Computed values

Within a learned potential, at 300 K with vibrations, on a structure that the potential relaxed and DFT didn't, La2Al3Ge4 (Cmce) is found to have a mean atomic volume at room temperature from a machine-learned force field with lattice vibrations of 20.82 Å^3/atom. GaAlO₃ (R3c, no. 161) was studied in HSE06, where its atomic volume equals 9 Å^3/atom. Experiment gives Ag3AuS2 (P4132) a volume of 19.13 Å³/atom (diffraction). Ag₃AuS₂ (C2/m, no. 12) was studied in r2SCAN+rVV10, where its atomic volume equals 22 Å^3/atom. Within PBEsol, MgIr₄ (I4/m, no. 87) is found to have a net spin moment of 0.0 μB/atom. When SbSeI (Pnma) is measured, the density is 5.88 g/cm³ (298 K, X-ray). antimony selenoiodide (SbSeI) (Pnma, no. 62) was studied in PBE+D3, where its theoretical density equals 5.89 g/cc. Within r2SCAN, from the optical spectrum, CrB-type tantalum monoboride is found to have a ħω_p (Drude) of 5.13 eV. Within r²SCAN, LuZnSiAs (P4/nmm, no. 129) is found to have a ΔEf of -0.5 eV/atom. Within r²SCAN, LiCaCuSi₂ (I-4m2, no. 119) is found to have a highest Γ-point phonon frequency without LO–TO splitting of 460 1/cm, a lowest optical phonon frequency of 152 1/cm and an RMS phonon frequency of 271 1/cm.